Compound, Space group, Case, measured, Theory, Remark, Result
Hf1 O6 Pb2 Ti1, Fm-3m, "-2.25% (001) biaxial strain, out-of-plane dimension fixed", -, PBEsol, -, calculated direct band gap 2.372 eV
B2 NiMn, -, -, -, PBE, -, total magnetic moment per atom 2.3 μ_B/atom
α-CsPbBr3, -, under uniaxial strain of -1.6% in the [111] direction, -, PBE+D3(BJ), -, calculated direct band gap 1.494 eV
Pt1 S2 Se2 Ta1, P-3m1, "+1% (0001) biaxial strain, out-of-plane dimension fixed", -, LDA, -, electronic DOS in a window of about ±0.2 eV centered on the Fermi energy 0.357 states/eV per atom
Cd1 Mg2 Se4 Zn1, R-3m, -, -, RPBE, -, Hill-averaged shear modulus GH 34.84 GPa; E_Hill 87.60 GPa; single-crystal elastic constant C11 107.4 GPa; single-crystal elastic constant C12 37.02 GPa; single-crystal elastic constant C13 35.99 GPa
Be, P63/mmc, (0001) in-plane biaxial strain of +1.6%, unstrained Be (P63/mmc): volume 8.11 Å³/atom (diffraction), r²SCAN+rVV10, -, average volume per atom 8 Å3/atom
B4 N1 P3, Pmm2, at the lattice parameters of B4NAs3, -, PBE+D3, -, calculated direct band gap 0.984 eV
Hg1 Mg1 Se1 Te1, R3m, -, -, PBEsol, -, Hill-averaged shear modulus GH 13.63 GPa; E_Hill 36.91 GPa; single-crystal elastic constant C11 69.42 GPa; single-crystal elastic constant C12 35.74 GPa; single-crystal elastic constant C13 27.48 GPa
NaCl-type HfC, -, "uniaxial ε_[001] = -3%, ε⊥ = 0", -, PBE, -, frequency of the lowest Γ-point optical mode (negative values denote imaginary frequencies) 424.9 cm⁻¹
Mo1 Se1 Te1, R3m, -, -, SevenNet-0+D3(BJ) (machine-learned potential), -, incompressibility 53 GPa
CdZnTe2, R3m, +2.25% shear strain between [1-100] and [11-20], -, PBEsol, -, orientationally averaged effective hole mass (harmonic average) 0.158 mₑ; ΔE vs. the undeformed cell 0.974 meV/atom; shearing stress (τ) 0.448 GPa
Rh3 Te8, R-3, under uniaxial strain of -0.75% in the [1-100] direction, -, PBE, -, electronic DOS in a window of about ±0.4 eV centered on the Fermi energy 0.338 states/eV per atom
Br2 Pb1, Cmce, (001) in-plane biaxial strain of +0.5%, unstrained Br2 Pb1 (Pnma): band gap 4.23 eV (from exciton spectrum), HSE06, -, calculated energy band gap 3.2 eV
Hf1 O3 Pb1, P4mm, -, -, PBE, -, heat of formation -2.6 eV/atom
PdNiAu2Sn4, P-3m1, +2.4% biaxial strain in the (0001) plane, -, LDA (VWN), -, electronic DOS in a window of about ±0.2 eV centered on the Fermi energy 0.464 states/eV per atom
Nb1 Si4 Ti1, F222, (010) in-plane biaxial strain of -2.4%, -, PET-OMat-S (machine-learned potential), -, average volume per atom 14 Å3/atom
Ge1 Pt1 W1, I4mm, at the lattice parameters of WGeSi, -, PW91, -, electronic DOS in a window of about ±0.2 eV centered on the Fermi energy 0.806 states/eV per atom; Fermi-surface average of vF 4.367 10⁵ m/s
Ga1 In1 Se2, -, "free-standing 2D crystal, in-plane εxx = εyy = +2.4%", -, HSE06@PBE, doubtful, E_vac − E_CBM 4.4 eV
zinc-blende GaN, F-43m, -1.5% uniaxial strain along [111], "unstrained GaN (zincblende, F-43m): static permittivity 9.3", PBE, -, static k value 11
2H-SiC, P63mc, -, volume 10.34 Å³/atom (diffraction), GFN1-xTB (tight binding), -, average volume per atom 11 Å3/atom
CuPF4, R-3m, -, -, PBE, -, calculated direct band gap 0.667 eV
As3 In1 O4 Se2, Amm2, -, -, MACE-MPA-0 (machine-learned potential), -, frequency of the lowest Γ-point optical mode (negative values denote imaginary frequencies) -132.5 cm⁻¹
BiS2, C2/m, -2% biaxial strain in the (001) plane, -, PBE+D3, -, average volume per atom 24 Å3/atom
luzonite-type InGa3As4, -, (001) in-plane biaxial strain of +1.2%, -, PBE+D3, doubtful: it includes the strain energy of another functional's geometry, ΔE vs. the undeformed cell -1.068 meV/atom
Al1 B5 N6, Cm, pressurized to 4 GPa, -, PET-OMAD-S (machine-learned potential), -, average volume per atom 7 Å3/atom
K1 Nb2 O6 Rb1, P4/mmm, -, -, LDA, doubtful: it includes the strain energy of another functional's geometry, heat of formation -2.9 eV/atom
SiGa, P63mc, at 2 GPa, -, LDA, -, average volume per atom 20 Å3/atom
C3 Si2 Ti1, I-4m2, (001) in-plane biaxial strain of +2%, -, PBE, -, "ΔE vs. the undeformed cell 9.093 meV/atom; average in-plane normal stress (+ tensile, − compressive) 6.221 GPa"
Cs1 I6 Rb1 Te1, F-43m, under uniaxial strain of +4.5% in the [001] direction, -, SCAN, doubtful, orientationally averaged effective hole mass (harmonic average) 0.756 mₑ
Cd1 Cu2 O4 Sn1, P-3m1, (0001) in-plane biaxial strain of +3.6%, -, PBEsol, -, average volume per atom 15 Å3/atom
Fe1 Mn1, Pm-3m, -, -, PBE, -, θD from elastic constants 509.5 K
Al1 Mo2 W1, P2/m, (100) in-plane biaxial strain of -1.6%, -, r2SCAN, -, "electronic DOS in a window of about ±0.2 eV centered on the Fermi energy 0.646 states/eV per atom; Fermi-surface average of vF 4.342 10⁵ m/s; ΔE vs. the undeformed cell 11.64 meV/atom; average in-plane normal stress (+ tensile, − compressive) -7.381 GPa"